Benchmark for NaLiSi2O5·2H2O (C2/c)

Density
- calculated, r2SCAN: 2.26 g/cm³
- experiment: 2.24 g/cm³ (silinaite)

Volume
- calculated, r2SCAN: 9.89 Å³/atom
- experiment: 10.04 Å³/atom (diffraction)